Calculated properties

SevenNet-l3i5 (machine-learned potential) run on wurtzite GaAs in P63mc, at 1 GPa (remark: without LO-TO splitting) finished: highest zone-center phonon frequency = 222 cm-1; vs expt.: GaAs (P63mc): highest zone-centre phonon = 267 cm⁻¹ (nanostructure, Raman scattering at room temperature)
PBE+D3(BJ) run on Zr2N2ClBr in Pmm2, +1.6% biaxial strain in the (001) plane, other dimensions held finished: lowest optical phonon at the zone centre (negative if imaginary) = 56.44 cm⁻¹, mean electronic relative permittivity = 5.616
DFT-PBEsol run on Sn₂F₃I in Cmcm, #63, uniaxial [100] strain of +1%, laterally clamped finished: hole mass (harmonic mean over directions) = 0.592 m_e, energy relative to the unstrained cell = 0.315 meV/atom, uniaxial stress, positive in tension = 0.711 GPa
DFT-PBEsol run on RhAl3 in Pm-3m, +2% uniaxial strain along [111] finished: volume = 14.4 Å³/atom
hybrid DFT (HSE06) run on selenium (Se) in P3₁21, #152, +2% biaxial strain parallel to (0001) finished: calculated smallest direct gap = 1.427 eV; vs expt.: unstrained Se (P3221): smallest direct gap = 1.95 eV (at an unstated temperature)
LAK run on Sr₂ZrFeO₆ in Fm3̄m, #225 finished: net magnetic moment = 0.20 μB/atom
DFT-PBE run on VPtPd₂Si₄ in Pm, #6 finished: density = 8.018 g/cm³, mean distance to the nearest neighbour = 2.464 Å, lattice constant a = 5.696 Å, lattice constant b = 3.263 Å, lattice constant c = 6.366 Å, β of the conventional cell = 90.44 °
DFT (r2SCAN) run on Te₂SO₉ in Cmmm, #65, at a pressure of 16 GPa finished: density of states within about 0.4 eV of the Fermi level = 0.091 states/eV per atom
DFT-PBE run on tin monosulfide (SnS), atomically thin sheet finished: lattice constant a = 4.081 Å, lattice constant b = 4.298 Å, mean distance to the nearest neighbour = 2.592 Å, height between the outermost atoms = 2.848 Å
DFT-PBE run on Sr₂Cu₃O₄I₂ in I4/mmm, #139 (remark: doubtful: it includes the strain energy of another functional's geometry) finished: formation energy = -1.31 eV/atom
DFT-PBE run on PdPb₂ in I4/mcm, #140, +3% strain applied along the [001] axis finished: density of states within about 0.2 eV of the Fermi level = 0.537 states/eV per atom, energy relative to the unstrained cell = 4.028 meV/atom, uniaxial stress, positive in tension = 1.661 GPa
DFT (r2SCAN) run on Sn₃SiGe₄ in Cm, #8, +1% biaxial strain parallel to (001), zero out-of-plane strain finished: calculated band gap = 0.00 eV
LDA (VWN) run on SbBP₂ in P3m1, #156, in the AlBP₂ lattice finished: density of states within about 0.2 eV of the Fermi level = 0.516 states/eV per atom
DFT-PBEsol run on rutile tin dioxide in P4₂/mnm, #136 finished: calculated smallest direct gap = 1.134 eV; vs expt.: band gap = 3.6 eV (n-type)
hybrid DFT (HSE06) run on Hf₃S₅Se, atomically thin sheet, in-plane strain: +1.5%, biaxial finished: calculated band gap = 2.06 eV
DFT-PBE run on Sn₂GeSiO₈ in P2/m, #10, +3% biaxial strain parallel to (001) finished: hole mass (harmonic mean over directions) = 2.039 m_e